[HISS] UPd2Si2 (space group I4/mmm): density of states within about 0.4 eV of the Fermi level = 0.511 states/eV per atom, largest spin moment on one atom = 2.556 μB; vs experimental value: ordered moment 1.9 μB (ThCr2Si2 type, for U, 8 K, elastic neutron scattering)
[HSE06 hybrid DFT] SrTaO3 (space group Pm-3m), cell parameters taken from SrVO3: calculated band gap = 0.00 eV
[r2SCAN meta-GGA] Y3BiO6 (space group R-3): lattice constant a = 9.689 Å, lattice constant c = 11.49 Å, density = 6.100 g/cm³, mean distance to the nearest neighbour = 2.249 Å
[PET-OMat-S (machine-learned potential)] WNb5Al2 (space group P-4m2): volume = 17.3 Å³/atom
[r2SCAN meta-GGA] Zr2VCo2Cu (space group P1): density = 7.914 g/cm³, mean distance to the nearest neighbour = 2.535 Å, lattice constant a = 4.944 Å, lattice constant b = 5.068 Å, lattice constant c = 6.963 Å
[HSE06 hybrid DFT] Nb4Ir3Rh (space group Pmmm): density of states within about 0.2 eV of the Fermi level = 0.667 states/eV per atom
[rVV10] C5H10N10S2 (space group P-1) (remark: doubtful: two programs disagree under rVV10): volume = 11.7 Å³/atom
[DFT-LDA] HfSnS4 (space group P-3m1) (remark: doubtful): hole mass (harmonic mean over directions) = 2.017 m_e
[HSE06+D3] AuCl3 (space group P21/c), uniaxial strain ∥ [100]: -1.5%: volume = 28.2 Å³/atom; vs experimental value: unstrained AuCl3 (P21/c): volume 26.81 Å³/atom (diffraction)
[r2SCAN+rVV10] SnS (space group P4/nmm), Cmce symmetry prior to optimization: energy of formation = -0.44 eV/atom; vs experimental value: SnS (Pnma): formation enthalpy -100 kJ/mol (298 K)
[DFT (PBEsol)] Rb4IrS4 (space group C2/m) (remark: not the ground state): bulk modulus = 19 GPa
[SevenNet-l3i5 (machine-learned potential)] TiMnV4Mo2 (space group Pmmn), -0.8% (001) biaxial strain: volume = 13.9 Å³/atom
[DD-RSH-CAM] Ag2InBS4 (space group I-4): calculated smallest direct gap = 2.657 eV
[DFT-LDA] Ru2Ir3Co (space group Amm2), uniaxial strain ∥ [100]: +2%: density of states within about 0.2 eV of the Fermi level = 1.134 states/eV per atom, spin polarisation near the Fermi level = 1.51 %, largest spin moment on one atom = 0.630 μB
[DFT (PBEsol)] Y6ScGaN8 (space group P2/m), +3% biaxial strain in the (001) plane: volume = 13.9 Å³/atom
[r2SCAN+rVV10] Mn3Si (space group Pm-3m): density of states within about 0.2 eV of the Fermi level = 0.835 states/eV per atom, mean Fermi velocity = 1.931 10⁵ m/s, spin polarisation near the Fermi level = -49.53 %, largest spin moment on one atom = 2.473 μB; vs experimental value: Mn3Si (Heusler type, Fm-3m): ordered moment 0.2 μB (for Mn, Mn II site, approximate)
[r2SCAN meta-GGA] Fe3N2 (space group I4/mmm), ferromagnetic (100) sheets with alternating magnetization: density = 6.584 g/cm³, mean distance to the nearest neighbour = 1.937 Å
[HSE06 hybrid DFT] BAlAs2 (space group P3m1): calculated band gap = 0.72 eV
[r2SCAN meta-GGA] ScZnBi (space group I4/mmm): energy of formation = -0.37 eV/atom
[mBJ] In2AlP3 (space group Imm2): calculated smallest direct gap = 2.199 eV
[DFT-LDA] MnNiSn (space group F-43m): volume = 15.6 Å³/atom
[HSE06 hybrid DFT] RbVCl6 (space group C2/m): volume = 31.6 Å³/atom
[DFT (PBEsol)] Zr2TiPd2Ni2As4 (space group Pm): shear modulus (Hill average) = 67.76 GPa, Young's modulus (Hill average) = 176.2 GPa, Poisson's ratio (Hill average) = 0.300, longitudinal speed of sound in a polycrystal = 5.449 km/s, transverse speed of sound in a polycrystal = 2.910 km/s, elastic Debye temperature = 382.3 K
[PET-OMAD-S (machine-learned potential)] Pb7SnS6Se2 (space group C2/m), under biaxial strain of -1.5% in the (100) plane, other dimensions fixed: energy relative to the unstrained cell = 4.263 meV/atom, mean in-plane stress, positive in tension = -1.791 GPa